Calculated properties

* strontium hafnium sulfide [Pnma, no. 62]: r2SCAN+rVV10 mean atomic volume 22.4 Å³ per atom
* RbKS [Pnma, no. 62]: r2SCAN+rVV10 mean atomic volume 31.6 Å³ per atom
* SrCu2O2 [Fmmm, no. 69]: DFT (r2SCAN) mean atomic volume 13.4 Å³ per atom
* Li15Mg6Cu15Sb4 [P-3m1, no. 164]: DFT (PBEsol) mean atomic volume 15.6 Å³ per atom
* CoNiBe3 [Cmcm]: DFT (r2SCAN) mean atomic volume 8.4 Å³ per atom
* MgPdSn [Pnma]: DFT (r2SCAN) mean atomic volume 19.6 Å³ per atom
* Li2BePCl [P4/nmm]: DFT (r2SCAN) mean atomic volume 14.6 Å³ per atom
* Zn2Al3Sb3Se2 [R3m, no. 160]: hybrid DFT (HSE06) mean atomic volume 27.1 Å³ per atom
* YBi2O4Cl [P4/mmm, no. 123]: DFT (r2SCAN) mean atomic volume 16.7 Å³ per atom [experimental value: volume 16.46 Å³/atom (diffraction)]
* Na5As2H [Cmc21, no. 36]: DFT (r2SCAN) mean atomic volume 23.4 Å³ per atom
* HfTa2Mo2Re [P4/mmm, no. 123]: DFT (PBE) mean atomic volume 17.1 Å³ per atom
* ThVN3 [Pmc21]: DFT (r2SCAN) mean atomic volume 12.0 Å³ per atom
* TeO3 [R-3c]: DFT (r2SCAN) mean atomic volume 11.5 Å³ per atom [experimental value: volume 11.35 Å³/atom (diffraction)]
* In2Te2BrCl [Pm, no. 6]: optB86b-vdW mean atomic volume 34.1 Å³ per atom
* LiCaAlN2 [P21/c, no. 14]: DFT (r2SCAN) mean atomic volume 11.4 Å³ per atom
* AlTh3Br3 [Pm-3m, no. 221]: DFT (PBEsol) mean atomic volume 29.9 Å³ per atom
* BaPtC3 [P-3m1]: DFT (r2SCAN) mean atomic volume 17.3 Å³ per atom
* rhombohedral chromium(III) selenide: DFT (r2SCAN) mean atomic volume 20.5 Å³ per atom [experimental value: volume 19.49 Å³/atom (diffraction)]
* YPd3B [Pm-3m, no. 221]: DFT (r2SCAN) mean atomic volume 15.9 Å³ per atom
* La2Zn [I4/mmm]: DFT (PBEsol) mean atomic volume 27.8 Å³ per atom
* zinc tetracyanonickelate [I-4m2, no. 119]: DFT (PBE) mean atomic volume 23.6 Å³ per atom
* Zn4O(BO3)2 [P1]: DFT (r2SCAN) mean atomic volume 11.4 Å³ per atom
* Ac4OsBr4 [C2/c, no. 15]: DFT (r2SCAN) mean atomic volume 38.0 Å³ per atom
* Ba3FeN3 [P63/m, no. 176]: DFT (r2SCAN) mean atomic volume 22.6 Å³ per atom